DFT results

Within r2SCAN meta-GGA, AsOCl [P21] is found to have an ω_max(Γ) without LO-TO splitting of 778 cm⁻¹, a dominant Raman peak position (120–400 cm⁻¹ window) of 323 cm⁻¹, a scattering efficiency S of the strongest band at Raman shifts from 120 to 400 cm⁻¹ of 1250.8 10⁻⁹ per cm and steradian, a total Raman scattering efficiency in the 120–400 cm⁻¹ range (excluding LO modes) of 1534.2 10⁻⁹ per cm and steradian and a fraction of the full spectrum's integrated Raman intensity due to the strongest line from 120 to 400 cm⁻¹ of 52 %.
Rb2SbClF4 [Cmcm] was studied in r2SCAN meta-GGA, where its ω_max(Γ) without LO-TO splitting equals 450 cm⁻¹, its dominant Raman peak position (120–400 cm⁻¹ window) equals 267 cm⁻¹, its scattering efficiency S of the strongest band at Raman shifts from 120 to 400 cm⁻¹ equals 22.0 10⁻⁹ per cm and steradian, its total Raman scattering efficiency in the 120–400 cm⁻¹ range (excluding LO modes) equals 86.1 10⁻⁹ per cm and steradian and its fraction of the full spectrum's integrated Raman intensity due to the strongest line from 120 to 400 cm⁻¹ equals 14 %.
scheelite-type NaReO4 was studied in r2SCAN meta-GGA, where its ω_max(Γ) without LO-TO splitting equals 991 cm⁻¹, its dominant Raman peak position (120–400 cm⁻¹ window) equals 339 cm⁻¹, its scattering efficiency S of the strongest band at Raman shifts from 120 to 400 cm⁻¹ equals 98.8 10⁻⁹ per cm and steradian, its total Raman scattering efficiency in the 120–400 cm⁻¹ range (excluding LO modes) equals 269.9 10⁻⁹ per cm and steradian and its fraction of the full spectrum's integrated Raman intensity due to the strongest line from 120 to 400 cm⁻¹ equals 13 %.
NaLaO2 [R-3m] was studied in r2SCAN meta-GGA, where its ω_max(Γ) without LO-TO splitting equals 425 cm⁻¹, its dominant Raman peak position (120–400 cm⁻¹ window) equals 288 cm⁻¹, its scattering efficiency S of the strongest band at Raman shifts from 120 to 400 cm⁻¹ equals 300.5 10⁻⁹ per cm and steradian, its total Raman scattering efficiency in the 120–400 cm⁻¹ range (excluding LO modes) equals 300.5 10⁻⁹ per cm and steradian and its fraction of the full spectrum's integrated Raman intensity due to the strongest line from 120 to 400 cm⁻¹ equals 93 %.
Experimentally, KClO3 (P21/m) has a highest zone-centre phonon of 982 cm⁻¹ (Raman). Within r2SCAN meta-GGA, KClO3 phase II [R3m] is found to have an ω_max(Γ) without LO-TO splitting of 945 cm⁻¹, a dominant Raman peak position (120–400 cm⁻¹ window) of 151 cm⁻¹, a scattering efficiency S of the strongest band at Raman shifts from 120 to 400 cm⁻¹ of 60.5 10⁻⁹ per cm and steradian, a total Raman scattering efficiency in the 120–400 cm⁻¹ range (excluding LO modes) of 65.2 10⁻⁹ per cm and steradian and a fraction of the full spectrum's integrated Raman intensity due to the strongest line from 120 to 400 cm⁻¹ of 21 %.
Tl2SnCl4F2 [C2/m] was studied in r²SCAN+rVV10, where its ω_max(Γ) without LO-TO splitting equals 530 cm⁻¹, its dominant Raman peak position (120–400 cm⁻¹ window) equals 293 cm⁻¹, its scattering efficiency S of the strongest band at Raman shifts from 120 to 400 cm⁻¹ equals 166.7 10⁻⁹ per cm and steradian, its total Raman scattering efficiency in the 120–400 cm⁻¹ range (excluding LO modes) equals 328.3 10⁻⁹ per cm and steradian and its area of the strongest Raman peak at 120–400 cm⁻¹ normalized to the total area above 50 cm⁻¹ (LO phonons omitted) equals 33 %.
Within r²SCAN+rVV10, matlockite (PbClF) [P4/nmm] is found to have an ω_max(Γ) without LO-TO splitting of 299 cm⁻¹, a dominant Raman peak position (120–400 cm⁻¹ window) of 168 cm⁻¹, a scattering efficiency S of the strongest band at Raman shifts from 120 to 400 cm⁻¹ of 173.5 10⁻⁹ per cm and steradian, a total Raman scattering efficiency in the 120–400 cm⁻¹ range (excluding LO modes) of 368.2 10⁻⁹ per cm and steradian and a fraction of the full spectrum's integrated Raman intensity due to the strongest line from 120 to 400 cm⁻¹ of 41 %.
Li2CoIn [I-4m2] was studied in r2SCAN meta-GGA, where its ω_max(Γ) without LO-TO splitting equals 404 cm⁻¹, its wavenumber of the softest optical phonon equals 151 cm⁻¹ and its r.m.s. frequency √⟨ω²⟩ of the vibrational modes equals 257 cm⁻¹.
monoclinic AlNbO4 [C2/m] was studied in r2SCAN meta-GGA, where its ω_max(Γ) without LO-TO splitting equals 934 cm⁻¹, its dominant Raman peak position (120–400 cm⁻¹ window) equals 125 cm⁻¹, its scattering efficiency S of the strongest band at Raman shifts from 120 to 400 cm⁻¹ equals 61.7 10⁻⁹ per cm and steradian, its total Raman scattering efficiency in the 120–400 cm⁻¹ range (excluding LO modes) equals 246.9 10⁻⁹ per cm and steradian and its fraction of the full spectrum's integrated Raman intensity due to the strongest line from 120 to 400 cm⁻¹ equals 6 %.
Ca4Ga2As2S3 [P63/mmc] was studied in r2SCAN meta-GGA, where its ω_max(Γ) without LO-TO splitting equals 349 cm⁻¹, its position of the strongest IR band equals 230 cm⁻¹, its IR intensity ratio I_max/ΣI equals 43 %, its band strength A of the most intense infrared absorption equals 2018 km/mol per formula unit and its volume-normalized sum of all IR mode intensities equals 18.58 km/mol per Å³.
Tl2HfCl6 [Fm-3m] was studied in r2SCAN meta-GGA, where its ω_max(Γ) without LO-TO splitting equals 339 cm⁻¹.
Within r²SCAN+rVV10, CsRb3PtH4 [I4mm] is found to have an ω_max(Γ) without LO-TO splitting of 1971 cm⁻¹, a position of the strongest IR band of 403 cm⁻¹, an IR intensity ratio I_max/ΣI of 42 %, a band strength A of the most intense infrared absorption of 3626 km/mol per formula unit and a volume-normalized sum of all IR mode intensities of 38.02 km/mol per Å³.
KIO2F2 [P-421m] was studied in r2SCAN meta-GGA, where its ω_max(Γ) without LO-TO splitting equals 840 cm⁻¹.
SnClF [Pnma] was studied in r²SCAN+rVV10, where its ω_max(Γ) without LO-TO splitting equals 359 cm⁻¹, its dominant Raman peak position (120–400 cm⁻¹ window) equals 224 cm⁻¹, its scattering efficiency S of the strongest band at Raman shifts from 120 to 400 cm⁻¹ equals 629.5 10⁻⁹ per cm and steradian, its total Raman scattering efficiency in the 120–400 cm⁻¹ range (excluding LO modes) equals 1053.4 10⁻⁹ per cm and steradian and its fraction of the full spectrum's integrated Raman intensity due to the strongest line from 120 to 400 cm⁻¹ equals 44 %.
Within r2SCAN meta-GGA, LiCoAs [F-43m] is found to have an ω_max(Γ) without LO-TO splitting of 380 cm⁻¹, a wavenumber of the softest optical phonon of 233 cm⁻¹ and a r.m.s. frequency √⟨ω²⟩ of the vibrational modes of 257 cm⁻¹.
Experimentally, CdAl2S4 (I-4) has a highest zone-centre phonon of 447 cm⁻¹ (at room temperature, by Raman scattering, on a single crystal). defect chalcopyrite CdAl2S4 was studied in r²SCAN+rVV10, where its ω_max(Γ) without LO-TO splitting equals 453 cm⁻¹, its dominant Raman peak position (120–400 cm⁻¹ window) equals 218 cm⁻¹, its scattering efficiency S of the strongest band at Raman shifts from 120 to 400 cm⁻¹ equals 688.0 10⁻⁹ per cm and steradian, its total Raman scattering efficiency in the 120–400 cm⁻¹ range (excluding LO modes) equals 788.3 10⁻⁹ per cm and steradian and its fraction of the full spectrum's integrated Raman intensity due to the strongest line from 120 to 400 cm⁻¹ equals 71 %.
Within r2SCAN meta-GGA, SrBAsO5 [P3121] is found to have an ω_max(Γ) without LO-TO splitting of 1159 cm⁻¹.
TiCrB4 [Immm] was studied in r2SCAN meta-GGA, where its ω_max(Γ) without LO-TO splitting equals 916 cm⁻¹, its wavenumber of the softest optical phonon equals 274 cm⁻¹ and its r.m.s. frequency √⟨ω²⟩ of the vibrational modes equals 571 cm⁻¹.
β-CoO2H was studied in DFT (PBEsol), where its ω_max(Γ) without LO-TO splitting equals 1300 cm⁻¹.
Within r²SCAN+rVV10, K2ThI6 [P-31m] is found to have an ω_max(Γ) without LO-TO splitting of 144 cm⁻¹, a dominant Raman peak position (120–400 cm⁻¹ window) of 127 cm⁻¹, a scattering efficiency S of the strongest band at Raman shifts from 120 to 400 cm⁻¹ of 217.8 10⁻⁹ per cm and steradian, a total Raman scattering efficiency in the 120–400 cm⁻¹ range (excluding LO modes) of 231.4 10⁻⁹ per cm and steradian and a fraction of the full spectrum's integrated Raman intensity due to the strongest line from 120 to 400 cm⁻¹ of 29 %.
SrGa2Se4 [Cccm] was studied in r2SCAN meta-GGA, where its ω_max(Γ) without LO-TO splitting equals 292 cm⁻¹, its position of the strongest IR band equals 213 cm⁻¹, its IR intensity ratio I_max/ΣI equals 36 %, its band strength A of the most intense infrared absorption equals 505 km/mol per formula unit and its volume-normalized sum of all IR mode intensities equals 7.36 km/mol per Å³.
Within r2SCAN meta-GGA, V5Al2H3 [R-3m] is found to have an ω_max(Γ) without LO-TO splitting of 1043 cm⁻¹, a wavenumber of the softest optical phonon of 43 cm⁻¹ and a frequency of H vibrating in phase with its periodic images of 1015 cm⁻¹.
K2ZnCH6 [Pnma] was studied in r2SCAN meta-GGA, where its ω_max(Γ) without LO-TO splitting equals 3050 cm⁻¹, its scattering efficiency S of the strongest band at Raman shifts from 700 to 1400 cm⁻¹ equals 19.8 10⁻⁹ per cm and steradian, its total Raman scattering efficiency in the 700–1400 cm⁻¹ range (excluding LO modes) equals 100.8 10⁻⁹ per cm and steradian and its fraction of the full spectrum's integrated Raman intensity due to the strongest line from 700 to 1400 cm⁻¹ equals 3 %.
Li4TiAl2 [I4/mmm] was studied in r2SCAN meta-GGA, where its ω_max(Γ) without LO-TO splitting equals 370 cm⁻¹, its wavenumber of the softest optical phonon equals 114 cm⁻¹ and its r.m.s. frequency √⟨ω²⟩ of the vibrational modes equals 228 cm⁻¹.